First-principles data

When tetragonal Au₂Cu₂SnSb (space group I4mm, #107) (-1% biaxial strain in the (001) plane) is calculated with r2SCAN meta-GGA, the lowest optical phonon at the zone centre (negative if imaginary) is 29.85 cm⁻¹.
When triclinic TlPS₂TeSe (space group P1, #1) is calculated with SCAN+rVV10 (remark: doubtful), the mean electron mass is 0.28 m_e.
We ran r2SCAN meta-GGA on Hg3SeTe2 (space group I-4m2) and found that its lowest optical phonon at the zone centre (negative if imaginary) is 15.17 cm⁻¹.
When tetragonal Sc₂InYN₄ (space group P4mm, #99) is calculated with MN12-SX, the calculated smallest direct gap is 1.542 eV.
When tetragonal beryllium selenide (space group P4₂/mnm, #136) is calculated with HSE06 hybrid DFT, the highest zone-centre vibration of the computed cell is 576.2 cm⁻¹.
We ran HSE06 hybrid DFT on orthorhombic NbCrCo (space group Imma, #74) (at 6 GPa) and found that its calculated band gap is 0.00 eV.
When Ag3AuTe2 (space group R32) is calculated with r2SCAN meta-GGA, the calculated band gap is 1.21 eV. As measured, Ag3AuTe2 (cubic petzite, I4132) has a band gap of 0.58 eV (powder, 300 K, UV-Vis-NIR diffuse reflectance).
We ran DFT (PBEsol) on KN3 (space group R-3m) and found that its mean electron mass is 1.09 m_e.
We ran DFT-LDA on trigonal Co₂GaGe₂ (space group P3̄m1, #164) and found that its calculated band gap is 0.00 eV.
When tetragonal RbGaTe₂ (space group I4/mcm, #140) is calculated with CAM-B3LYP, the volume is 36.2 Å³/atom.
When hexagonal ordered VSe₁.₅Te₀.₅ (space group P6̄m2, #187) is calculated with PBEsol+SOC, the calculated band gap is 0.00 eV.
We ran DFT (PBEsol) on rhombohedral ordered YTe₀.₅S₀.₅ (space group R3m, #160) and found that its volume is 24.0 Å³/atom.
We ran SevenNet-0 (machine-learned potential) on orthorhombic TiPt₅ (space group Cmmm, #65) and found that its volume is 15.6 Å³/atom.
When orthorhombic MgNiO₂ (space group Pmmm, #47) is calculated with optB88-vdW, the calculated band gap is 0.88 eV.
We ran r2SCAN+D3(BJ) on trigonal PtTiNb₂S₈ (space group P3m1, #156) (+2.4% biaxial strain in the (0001) plane, other dimensions held) and found that its mean distance to the nearest neighbour is 2.456 Å, its shortest distance from Nb to its first shell of neighbours is 2.500 Å and its longest distance from Nb to its first shell of neighbours is 2.502 Å.
We ran SCAN on tetragonal Ti₂Mo₂Ru (space group I4/mmm, #139) (remark: doubtful: it includes the strain energy of another functional's geometry) and found that its energy of formation is -0.50 eV/atom.
When tetragonal Nb₅Mo (space group P4/mmm, #123) is calculated with DFT-LDA, the density of states within about 0.2 eV of the Fermi level is 1.123 states/eV per atom.
We ran PET-MAD-S 1.6 (machine-learned potential) on tetragonal LuAu₂GaS₄ (space group I4̄, #82) and found that its volume is 22.8 Å³/atom.
We ran r2SCAN+SOC on tetragonal TiNbMoAl (space group P4mm, #99) (+5.4% shear strain between [001] and [110]) and found that its density of states within about 0.2 eV of the Fermi level is 0.454 states/eV per atom, its mean Fermi velocity is 3.010 10⁵ m/s, its energy relative to the unstrained cell is 11.46 meV/atom and its shear stress is 4.065 GPa.
When tetragonal ZrRhCuSi₂ (space group I4̄m2, #119) is calculated with revTPSS, the energy of formation is -0.82 eV/atom.
When trigonal Zn₅CdTe₆ (space group P31m, #157) is calculated with r2SCAN meta-GGA, the density is 5.631 g/cm³, the mean distance to the nearest neighbour is 2.660 Å, the lattice constant a is 7.559 Å, the lattice constant c is 7.181 Å, the mean distance from Zn to its 4 nearest neighbours is 2.653 Å and the mean distance from Cd to its 4 nearest neighbours is 2.819 Å.
When Rb3LuCl6 (space group R-3) is calculated with DFT-LDA, the mean electron mass is 0.44 m_e.
When LiAuH2 (space group R-3m) (-2% uniaxial strain along [11-20]) is calculated with PBEsol+D3 (remark: without LO-TO splitting), the top optical phonon is 2030 cm-1.
When cubic MgIrRhAl (space group F4̄3m, #216) is calculated with MS2, the volume is 13.9 Å³/atom.